Calculated properties

| Formula | Space group | System | measured | Method | Remark | Result |
|---|---|---|---|---|---|---|
| Br1 C1 Y1 | #12 | - | - | DFT-PBE | - | DOS near EF (about ±0.2 eV) 0.276 states/eV per atom |
| 4H hexagonal silver(101̄0) | - | d_slab = 7.4 Å | Ag (Fm-3m): work function = 4.52 eV | DFT-PBEsol | - | vacuum work function 4.48 eV |
| Pb1 Se5 Sn4(110) | #139 | d_slab = 9.0 Å | - | HSE03 | - | conduction band minimum below the vacuum level 3.65 eV |
| B2 CoFe | Pm-3m | (110) surface, 8.0 Å film | - | DFT-PBEsol | - | DOS near EF (about ±0.2 eV) 0.723 states/eV per atom; spin polarization around the Fermi energy -57.26 %; maximum atom-resolved spin moment 2.890 Bohr magnetons |
| HfZrGe2O8 | Pm | - | - | HSE06@PBE | - | calculated electronic band gap 5.45 eV |
| manganese metastannate (MnSnO₃) | #161 | - | - | PBE+U | not the ground state | net magnetic moment μ 1.00 μB per atom |
| C1 Ge5 Si5 Sn1 | #6 | - | - | DFT-PBE | - | DOS near EF (about ±0.4 eV) 0.132 states/eV per atom; E_mix (ref. SnSi₅Ge₆ and SnSi₅C₆, both Pm) 170.9 meV per atom |
| WMo2 | C2/m | (010) surface, 8.9 Å film | - | DFT-r2SCAN | - | DOS near EF (about ±0.2 eV) 0.807 states/eV per atom |
| Al3 Cu2 Ir1(010) | #65 | d_slab = 18.8 Å | - | DFT-PBEsol | - | average nearest-neighbour interatomic distance 2.560 angstrom; distance between the top and bottom atomic planes of the slab 17.03 angstrom; shortest interatomic distance d_min 2.540 angstrom |
| Zn2GeSiN4 | Pc | - | - | PET-MAD-S 1.6 (machine-learned potential) | - | arithmetic mean of the Voigt and Reuss shear moduli 112.0 GPa; Hill Young's modulus EH 281.0 GPa |
| K1 La1 Mo1 O4 | #129 | Bi substituting for Mo, 1-in-4 replacement | - | DFT-r2SCAN | - | DOS near EF (about ±0.4 eV) 0.207 states/eV per atom; spin polarization around the Fermi energy 76.49 %; net spin magnetic moment per cell 3.933 Bohr magnetons; maximum atom-resolved spin moment 0.618 Bohr magnetons |
| fcc aluminum | - | - | shear modulus = 27 GPa (291 K), Young's modulus = 70 GPa (thin rod), C11 = 108 GPa (fcc), C12 = 61.3 GPa (fcc), C44 = 28 GPa (fcc, single crystal, 298 K) | DFT (LDA) | - | DOS near EF (about ±0.4 eV) 0.404 states/eV per atom; arithmetic mean of the Voigt and Reuss shear moduli 29.36 GPa; Hill Young's modulus EH 78.76 GPa; single-crystal elastic constant C11 114.3 GPa; single-crystal elastic constant C12 67.08 GPa; single-crystal elastic constant C44 33.94 GPa |
| Sb4S3Te3 | C2/m | (010) surface, 8.2 Å film | - | PW91 | - | conduction band minimum below the vacuum level 3.67 eV |
| fcc palladium(110) | - | d_slab = 11.1 Å | Pd (fcc, Fm-3m): mean surface energy = 2.1 J/m² | DFT (LDA) | doubtful: it includes the strain energy of another functional's geometry | specific surface energy 2.21 J/m^2 |
| S3 Se1 Te2 Zn6 | #25 | - | - | DFT-PBEsol | - | ρ 5.074 g/cm^3; average nearest-neighbour interatomic distance 2.410 angstrom; unit-cell edge length a 4.003 angstrom; b-axis length 4.004 angstrom; c-axis lattice parameter 16.80 angstrom; average bond length from S to its 4 closest atoms 2.360 angstrom |
| silica (SiO₂) | #82 | (110) face, d_slab = 6.3 Å | SiO2 (amorphous): ionisation energy = 9.4 eV | PBE0@PBE | - | IP 9.94 eV |
| SrCd2PAs | P4mm | Ag substituting for Cd, 12.5% Ag | - | DFT-PBE | - | calculated widest band gap in the vicinity of the Fermi level 0.687 eV; calculated E_LUMO − E_HOMO 0.000 eV |
| 4H-CdI2 | P63mc | sheet, 2 layers | - | PBE+D3(BJ) | - | effective mass of electrons 0.46 m₀ |
| Ge1 Si1 Ti2 | #12 | - | - | DFT-PBEsol | doubtful: it includes the strain energy of another functional's geometry | E_f -0.57 eV per atom |
| Al2 N5 Sc2 Y1 | #12 | neutral vacant Al site, 30-atom host supercell, chemical potentials taken from the elemental phases | - | DFT-PBE | - | formation enthalpy 6.97 eV |
| lithium fluoride (LiF) | #139 | Hg substituting for Li, +0.5% biaxial strain in the (001) plane, 1/16 doping | - | DFT-PBE | - | unit-cell edge length a 2.885 angstrom; c-axis lattice parameter 4.656 angstrom; mean distance between the dopant and its 6 nearest neighbours 2.534 angstrom; ΔV_atom/V_atom 14.88 % |
| 6R-tantalum disulfide | - | Br substituting for S (site 4 of 4), 1-in-16 replacement | - | DFT-r2SCAN | - | DOS near EF (about ±0.4 eV) 0.403 states/eV per atom |
| Ni1 Pd1 Pt4 Si3 | #6 | - | - | AM05 | - | DOS near EF (about ±0.4 eV) 0.221 states/eV per atom; E_mix (ref. Pt₄Pd₂Si₃ and Pt₄Ni₂Si₃, both Amm2) -5.739 meV per atom |
| alpha-LiBi(110) | - | d_slab = 4.7 Å | bulk LiBi (P4/mmm): band gap = 0 eV (a metal, no gap) | DFT-PBE | - | calculated electronic band gap 0.00 eV |